Simulation summary

Calculations on InGaAl2Sb4 (P3m1) with PET-MAD-S 1.6 (machine-learned potential) yield a formation energy per atom of -0.2 eV atom⁻¹.
Calculations on Ga5PSb4 (R3m) (constrained to the In5PSb4 lattice) with r2SCAN (remark: without LO-TO splitting) yield a highest phonon wavenumber at q = 0 (without LO–TO splitting) of 277 cm⁻¹.
With LDA, we obtain for BiSbTe3 (Pmn21) a hole conductivity effective mass (directional harmonic mean) of 0.385 m_0. Experiment gives BiSbTe3 (R-3m) a hole mass of 0.14 m_e (single crystal, cyclotron mass, p-type metallic sample, Shubnikov-de Haas oscillations).
Calculations on CNTi3V (Imm2) with MACE-MPA-0 (machine-learned potential) yield a polycrystalline shear modulus in the Voigt-Reuss-Hill approximation of 92.88 GPa, a Hill Young's modulus EH of 236.7 GPa, a Poisson's ratio from the Hill-averaged bulk and shear moduli of 0.274, an isotropic aggregate VP of 7.826 km s⁻¹, a transverse acoustic velocity vT in polycrystalline form of 4.365 km s⁻¹ and a Debye temperature from elastic constants of 623.1 K.
With r2SCAN, we obtain for Ba2AuCu (Fm-3m) a calculated energy band gap of 0.0 eV.
Calculations on Ba4O9Ta2 (P63/m) with r2SCAN yield a static dielectric constant ε0 of 17.
Calculations on c-boron nitride (biaxial ε∥ = +0.8%, (110) plane) with PBEsol on HSE06 bands + spin-orbit coupling yield a μn (directional avg., T = 300 K) of 1101 cm2/V·s, a 300 K electron mobility averaged within the strain plane of 1145 cm2/V·s, an out-of-plane electron mobility at 300 K under in-plane strain of 1014 cm2/V·s, a Tr(μh)/3 at T = 300 K of 372.8 cm2/V·s, an in-plane averaged hole mobility μh (strained plane, T = 300 K) of 299.7 cm2/V·s and a μp normal to the strained plane at 300 K of 518.9 cm2/V·s. Experiment gives BN (cubic, F-43m) a hole mobility of 500 cm²/(V s) (5e+18 carriers per cm³, Hall mobility, p-type). Experiment gives BN (zincblende, F-43m) an electron mobility of 200 cm²/(V s) (n-type, highest achieved, donor density 6e16 cm-3).
With r2SCAN, we obtain for HfSiTi (I4/mmm) a formation energy per atom of -0.8 eV atom⁻¹.
With r2SCAN, we obtain for Fr3STe (P-6) a hole conductivity effective mass (directional harmonic mean) of 1.324 m_0 and a largest normal-mode wavenumber at the simulation cell's Brillouin-zone center of 466.0 cm⁻¹.
Calculations on KSSeY (R3m) with PBEsol yield a hole conductivity effective mass (directional harmonic mean) of 0.482 m_0, a polycrystalline shear modulus in the Voigt-Reuss-Hill approximation of 27.44 GPa, a Hill Young's modulus EH of 67.90 GPa, a C11 of 87.80 GPa and a C12 of 23.67 GPa.
Calculations on Cd2HgSe5Zn2 (R3m) with r2SCAN yield an atomic volume of 26 Å3/atom.
With PBEsol, we obtain for CuTi3 (Pm-3n) (constrained to the Ti3Pd lattice) a resistivity ρ at 300 K of 55 uOhm cm.
With r2SCAN, we obtain for Ga4AlP2As3 (R3m) (-1.5% biaxial strain in the (0001) plane) (remark: without LO-TO splitting) a highest phonon wavenumber at q = 0 (without LO–TO splitting) of 434 cm⁻¹.
Calculations on Au5SiSb (P4/mmm) with MACE-MPA-0 (machine-learned potential) yield a C44 of 11.34 GPa, a Poisson's ratio from the Hill-averaged bulk and shear moduli of 0.444, an isotropic aggregate VP of 2.906 km s⁻¹, a transverse acoustic velocity vT in polycrystalline form of 0.922 km s⁻¹ and a Debye temperature from elastic constants of 116.5 K.
With MACE-MPA-0 (machine-learned potential), we obtain for Ca2HfNbSb4 (P2/m) a formation energy per atom of -0.6 eV atom⁻¹.
Calculations on AlInN4Sc2 (P2/m) with N12 yield a CBM effective mass of 0.50 m_0.
Calculations on Cd2HfO4 (C2/m) with r2SCAN yield a static dielectric constant ε0 of 21.
Calculations on AgCuSe4SiZn (I-4) with r2SCAN yield a ρ of 5.328 g/cm3, an avg. NN distance rNN of 2.380 Å, a unit-cell parameter a of 5.674 Å, a cell parameter along the c axis of 11.25 Å and an avg. NN distance at the Si site (4 neighbors) of 2.306 Å.
With vdW-DF-cx, we obtain for NaLiCdO2 (P3m1) an atomic volume of 13 Å3/atom.
With PBEsol, we obtain for FeHfInIr (F-43m) (biaxial ε∥ = +2.4%, (110) plane) an atomic volume of 16 Å3/atom.
Calculations on Ge2HfNbTaZr (C2/c) with SevenNet-l3i5 (machine-learned potential) yield an incompressibility of 145 GPa.
With PBEsol, we obtain for InO3Sb (R3c) a static dielectric constant ε0 of 13.
With MACE-MPA-0 (machine-learned potential), we obtain for AuHfZn2 (F-43m) a minimum optical phonon frequency ω_min at the Γ point (imaginary modes negative) of 105.1 cm⁻¹.
With rev-vdW-DF2, we obtain for 3R-molybdenum(IV) sulfide an atomic volume of 18 Å3/atom. In the lab, it shows a volume of 17.68 Å³/atom (diffraction).
With r2SCAN, we obtain for Sr2GeSiN4 (I-4) (on the lattice of Ca2GeSiN4) a static dielectric constant ε0 of 12.
With HSE06, we obtain for PdPtScSn (F-43m) an incompressibility of 148 GPa.
With r2SCAN, we obtain for C3Nb2Ta4 (P3m1) a resistivity ρ at 300 K of 17 uOhm cm.
Calculations on BeO (I4/m) (+1.5% biaxial strain in the (001) plane) with PET-MAD-S 1.6+D3(BJ) (machine-learned potential) yield an average κL at 300 K of 93.03 W/(m·K), a lattice contribution to the thermal conductivity normal to the c axis at 300 K of 75.81 W/(m·K), a lattice contribution to the c-axis thermal conductivity at 300 K of 127.5 W/(m·K) and an average κL at 300 K (isotopically pure) of 93.34 W/(m·K). In experiments on unstrained BeO (P63mc), the thermal conductivity is 209 W/(m K) (311 K). In experiments on unstrained BeO (bromellite, P63mc), the thermal conductivity is 370 W/(m K) (in the basal plane). In experiments on unstrained BeO (wurtzite, P63mc), the thermal conductivity is 260 W/(m K).
Calculations on As4BeGeMnSi (I-4) with HSE03 yield an atomic volume of 21 Å3/atom.
With PBEsol+U, we obtain for BaPdO3 (P63mc) an atomic volume of 15 Å3/atom.
Calculations on Ge2N4Sn (Imma) (biaxially strained by +1.5% in the (010) plane, cell otherwise fixed) with HSE06 yield a calculated minimum direct band gap of 1.823 eV.
Calculations on AlBaLiSb2 (I-4m2) with PBEsol yield a minimum optical phonon frequency ω_min at the Γ point (imaginary modes negative) of 67.25 cm⁻¹.